DFT results

Formula  Space group  Case  Theory  Remark  Workfunction [eV]  expt.
titanium iridium oxide TiIrO4  -  (100) film, about 10 Å thick ({110} on the underlying tetragonal axes), with S for the outermost O  r²SCAN  -  6.4  -
hafnium zirconium carbide Hf2ZrC3  Immm, no. 71  (001) face, 9.9 Å film  GGA-PBE  -  3.5  -
palladium nickel germanide PdNiGe2  Pmn2_1, no. 31  (100) face, 5.3 Å film  GGA-PBEsol  -  4.4  -
Na  P63/mmc  (0001) surface, 9.3 Å film  GGA-PBEsol  -  3.0  Na (Im-3m): work function 2.7 eV (polycrystal)
L12 Fe3Pt  Pm-3m  (111) surface, 8.5 Å film  GGA-PBEsol  -  5.0  -
Li4Mg2AuGa intermetallic  R3m, no. 160  (11-20) face, 11.5 Å film  WC  -  3.4  -
LaY intermetallic  P-6m2, no. 187  (11-20) face, 5.3 Å film  LDA  -  3.1  -
SnP3  R-3m  (10-11) surface, 5.4 Å film  PBE+D3  -  4.0  -
graphite (C)  P6_3/mmc, no. 194  sheet, 4 layers  SCAN  -  4.3  C (graphene, P63/mmc): work function 4.6 eV (monolayer)
manganese nickel gold antimonide Mn2NiAuSb2  R3m, no. 160  (11-20) face, 8.6 Å film  GGA-PBE  -  4.2  -
NaTl intermetallic  Pm-3m, no. 221  (110) face, 16.3 Å film  vdW-DF2  -  2.5  -
WSiGe  Pmmn, no. 59  (010) face, 4.0 Å film  r²SCAN  -  4.6  -
ZrSeTe  P3m1, no. 156  sheet, 3 layers  LDA  doubtful  5.3  -
B2 TiRu  Pm-3m, no. 221  (110) face, 12.9 Å film  GGA-PBEsol  -  4.6  -
chromium platinum selenide CrPt3Se8  -  sheet  r²SCAN  not the ground state  6.0  -
antifluorite Mg2Sn  Fm-3m  (110) surface, 7.1 Å film  GGA-PBEsol  -  4.2  -
C49 TiSi2  Cmcm  (001) surface, 8.9 Å film  revPBE  -  4.4  TiSi2 (Fddd): work function 3.95 eV
barium silver nickel phosphide BaAgNiP2  I-4m2, no. 119  (100) face, 8.2 Å film  LDA  -  4.1  -
hafnium tantalum selenide HfTaSe4  C2/m, no. 12  sheet, 1 layer  GGA-PBE  -  4.8  -
Au2InSnBi2 intermetallic  R3m, no. 160  (11-20) face, 7.1 Å film  GGA-PBEsol  -  4.3  -
HfTe2  P-3m1  sheet, 3 layers  RPBE  -  4.6  -
B2 RhAl  Pm-3m, no. 221  (110) face, 12.7 Å film  GGA-PBEsol  -  5.0  -
C40 TaSi2  -  (0001) face, 8.7 Å film  GGA-PBE  -  4.4  TaSi2 (P6222): work function 4.71 eV (298 K)
Fe3Sn intermetallic  P6_3/mmc, no. 194  (0001) face, 6.4 Å film  GGA-PBEsol  -  4.7  -